Simulation summary

According to PET-OMAD-S+D3(BJ) (machine-learned potential), CdSe2Zn (#156) has an atomic volume of 24.4 Å³ per atom.
At the SevenNet-0 (machine-learned potential) level, CK2O7SiSn (#11) shows an atomic volume of 16.2 Å³ per atom.
At the GGA-PBEsol level, RuFe3Si4 (R3) (+1% biaxial strain in the (0001) plane) shows an atomic volume of 11.4 Å³ per atom.
At the GGA-PBE level, Ga4PSb3 (P-43m) shows an atomic volume of 27.5 Å³ per atom.
According to GGA-PBE, AlC (#194) has an atomic volume of 11.6 Å³ per atom.
According to PBE+D3(BJ), Mo3ReS8 (#187) (-1% uniaxial strain parallel to [11-20]) has an atomic volume of 17.0 Å³ per atom.
At the SevenNet-l3i5+D3(BJ) (machine-learned potential) level, scandium orthoaluminate (#146) (R3 configuration, 71% heteroatomic pairs) shows an atomic volume of 10.1 Å³ per atom. Experimentally, ScAlO3 (Pnma) has a volume of 9.30 Å³/atom (293 K, diffraction).
At the GGA-PBEsol level, Mo2N3W (#12) (C2/m configuration, 50% heteroatomic pairs) shows an atomic volume of 9.9 Å³ per atom.
At the GGA-PBE level, AlBSb2 (#115) (-1.2% uniaxial strain parallel to [110]) shows an atomic volume of 23.9 Å³ per atom.
At the GGA-PBEsol level, Ga2In3P5 (#160) (+1.5% uniaxial strain parallel to [11-20]) shows an atomic volume of 23.4 Å³ per atom.
At the PBE+D3(BJ) level, GaIn3Se4 (#156) (+0.5% equibiaxial strain in (11-20)) shows an atomic volume of 28.4 Å³ per atom.
At the MACE-MPA-0 (machine-learned potential) level, TaNbP2 (Imm2) (+1% uniaxial strain along [100]) shows an atomic volume of 15.6 Å³ per atom.
According to GGA-PBE, GeNi3Si3Ta (#6) (+1.5% equibiaxial strain in (001)) has an atomic volume of 13.9 Å³ per atom.
At the SevenNet-l3i5 (machine-learned potential) level, MgHgF4 (Cmmm) shows an atomic volume of 14.3 Å³ per atom.
According to GGA-PBE, Co2LiS4 (#227) has an atomic volume of 16.0 Å³ per atom.
According to GGA-PBE, Mg2O3Zn (#164) (-2.4% uniaxial strain parallel to [0001]) has an atomic volume of 9.7 Å³ per atom.
According to LDA, rubidium cadmium tribromide (#221) has an atomic volume of 31.5 Å³ per atom.
At the GGA-PBEsol level, Ba2YGaS5 (Cmc21) (-1.5% biaxial strain in the (010) plane) shows an atomic volume of 25.1 Å³ per atom.
At the GGA-PBE level, hcp Re (P63/mmc) shows an atomic volume of 15.0 Å³ per atom. In the lab, it shows a volume of 14.71 Å³/atom (diffraction).
At the r2SCAN+rVV10 level, rock-salt yttrium monosulphide shows an atomic volume of 20.9 Å³ per atom. In the lab, YS (Fm-3m) shows a volume of 20.65 Å³/atom (diffraction).
At the PET-MAD-S 1.6 (machine-learned potential) level, Cd3SeTe2 (#156) shows an atomic volume of 33.1 Å³ per atom.
According to PET-OMAD-S (machine-learned potential), ClCsI2Pb (#47) (4 GPa) has an atomic volume of 35.5 Å³ per atom.
According to MACE-MPA-0 (machine-learned potential), Hg5S3Se2 (R3m) has an atomic volume of 28.7 Å³ per atom.
At the GGA-PBEsol level, BGaNSb (#25) shows an atomic volume of 16.7 Å³ per atom.
According to GGA-PBEsol, Mg2CrWO8 (Amm2) has an atomic volume of 12.7 Å³ per atom.
According to r²SCAN, MoN2Ta (#187) (6 GPa) has an atomic volume of 10.3 Å³ per atom.
According to PET-MAD-S 1.6 (machine-learned potential), cuprite (red copper oxide) (+3% equibiaxial strain in (111)) has an atomic volume of 12.8 Å³ per atom. Experiment gives unstrained Cu2O (Pn-3m) a volume of 12.96 Å³/atom (diffraction).
At the MACE-MPA-0 (machine-learned potential) level, CoNi7Al8 (Pmmm) (-1% biaxial strain in the (001) plane) shows an atomic volume of 11.9 Å³ per atom.
According to GGA-PBE, AuS2Sb (#12) (1 GPa) has an atomic volume of 21.6 Å³ per atom.
According to GGA-PBE, LaCrO2S (P4/mmm) (remark: not the ground state) has an atomic volume of 14.7 Å³ per atom.
At the PBEsol+D3(BJ) level, Al3B5N8 (Amm2) (at 2 GPa) shows an atomic volume of 9.8 Å³ per atom.
At the GGA-PBEsol level, Ag3AsO3 (R3c) shows an atomic volume of 13.8 Å³ per atom.